With PBE0@PBE, we obtain for Ga4TeSe2S [P3m1] a theoretical minimum direct band gap of 1.641 eV. Calculations on Sr3PCl3 [Pm-3m] with GW (G₀W₀@PBE) yield a theoretical minimum direct band gap of 2.857 eV. With PBE0@PBE, we obtain for Na5AuO2S [P4/mmm] (-2.4% biaxial (001) strain at constant perpendicular cell length) a theoretical minimum direct band gap of 4.273 eV. With HSE06@PBE, we obtain for InGaAl2N4 [Pm] (+2% biaxial (001) strain at constant perpendicular cell length) a theoretical minimum direct band gap of 2.534 eV. With GW (G₀W₀@LDA), we obtain for Na2AgI3 [P-3m1] a theoretical minimum direct band gap of 3.858 eV. With B3LYP, we obtain for LuScSi2O7 [C2] (-1.6% biaxial strain in the (010) plane) a theoretical minimum direct band gap of 7.050 eV. Calculations on wurtzite CdSe [P63mc] (+1.6% biaxial strain in the (11-20) plane) with PBEsol yield a theoretical minimum direct band gap of 0.401 eV. Experimentally, unstrained CdSe (P63mc) has a band gap of 1.7 eV (bulk). With HSE06, we obtain for alpha-cristobalite SiO2 [P43212] a theoretical minimum direct band gap of 7.567 eV. Experiment gives SiO2 (P42/mnm) an optical gap of 8.75 eV (single crystal, 290 K, optical absorption threshold). Calculations on InTe [P-6m2] with r2SCAN+rVV10 yield a theoretical minimum direct band gap of 0.750 eV. When InTe (I4/mcm) is measured, the band gap is 0.22 eV (polycrystal, optical absorption). Calculations on YInGa2Al2Sb6 [Cm] with HSE06@PBE yield a theoretical minimum direct band gap of 0.859 eV. With GW (G₀W₀@PBE), we obtain for ZrSSe [P3m1] (ε_[11-20] = +2.4%, uniaxial) a theoretical minimum direct band gap of 1.803 eV. Calculations on InI (indium(I) iodide) [Cmcm] with GW (G₀W₀@PBEsol) yield a theoretical minimum direct band gap of 1.890 eV. With HSE06@PBE, we obtain for CdZnS2 [P3m1] (+2% biaxial strain in the (0001) plane, other dimensions held) a theoretical minimum direct band gap of 2.355 eV. With AM05, we obtain for GaInAlN3 [P3m1] a theoretical minimum direct band gap of 2.070 eV. With HSE06@PBE, we obtain for HfSn3O6 [P4/mmm] a theoretical minimum direct band gap of 2.833 eV. With PBE+D3(BJ), we obtain for ZnAl2SiO6 [P-3m1] (at p = 4.5 GPa) a theoretical minimum direct band gap of 0.708 eV.